Q: What does r2SCAN meta-GGA give for CoPd2Te2 (space group C2)?
A: The net moment is 0.0 μB per atom.

Q: What does r2SCAN+U give for Fe2(P2O7)Cl2 (space group P-3)?
A: The net moment is 0.0 μB per atom.

Task: estimate the r2SCAN meta-GGA result for Al17BeFe9 (space group I4mm).
Answer: net moment 0.0 μB per atom

Task: estimate the r2SCAN+rVV10 result for Nb2TaTe5 (space group C2/m).
Answer: net moment 0.0 μB per atom

Task: estimate the r2SCAN+rVV10 result for Ir3P2Pt2 (space group Cmcm).
Answer: net moment 0.0 μB per atom

Q: What does DFT (PBEsol) give for C4SiTa5 (space group P63/mmc)?
A: The net moment is 0.0 μB per atom.

Q: What does r2SCAN meta-GGA give for COsTa (space group P3m1)?
A: The net moment is 0.0 μB per atom.

Q: What does revTPSS give for TiVGe (space group P-62m)?
A: The net moment is 0.2 μB per atom.

Task: estimate the r2SCAN+rVV10 result for MnSi2Bi (space group P2/m).
Answer: net moment 0.0 μB per atom

Q: What does r2SCAN meta-GGA give for BaIrO3 (barium iridate) (space group Pm-3m)?
A: The net moment is 0.0 μB per atom.
Experimentally, BaIrO3 (C2/m) has a net moment of 0.006 μB/atom (a weak ferromagnet's, saturated only at 20 T, at 5 K).

Task: estimate the r2SCAN meta-GGA result for Ba3H6LaO12Sr2Ti6 (space group P-6m2) (remark: the magnetic order is undecided).
Answer: net moment 0.0 μB per atom

Q: What does r2SCAN+rVV10 give for Au2IrWSe6 (space group P21/m)?
A: The net moment is 0.0 μB per atom.

Task: estimate the optB86b-vdW result for BiCu (space group P21/c).
Answer: net moment 0.0 μB per atom

Q: What does r2SCAN+U give for MoO6Pb2Zr (space group C2)?
A: The net moment is 0.0 μB per atom.

Q: What does r2SCAN+U give for B2CaCu2O6 (space group I-42m)?
A: The net moment is 0.0 μB per atom.

Task: estimate the r2SCAN+rVV10 result for Al2SeF4 (space group P21).
Answer: net moment 0.0 μB per atom

Task: estimate the r2SCAN meta-GGA result for Ba3Ca2O5 (space group Cm).
Answer: net moment 0.0 μB per atom

Task: estimate the r2SCAN meta-GGA result for Ag2Au4Ra (space group C2/c).
Answer: net moment 0.0 μB per atom

Q: What does r2SCAN meta-GGA give for AuScO (space group P-1)?
A: The net moment is 0.0 μB per atom.

Q: What does r2SCAN meta-GGA give for Ir2NbGa (space group I4/mmm)?
A: The net moment is 0.0 μB per atom.

Q: What does r2SCAN meta-GGA give for Au3Ni2Y (space group Imm2)?
A: The net moment is 0.0 μB per atom.

Q: What does r2SCAN meta-GGA give for Cu2Ge2O5 (space group C2)?
A: The net moment is 0.0 μB per atom.

Task: estimate the r2SCAN meta-GGA result for Co3NiSn2 (space group P-3m1).
Answer: net moment 0.8 μB per atom

Q: What does r2SCAN meta-GGA give for Al2Mn5Si3 (space group Cmmm)?
A: The net moment is 0.0 μB per atom.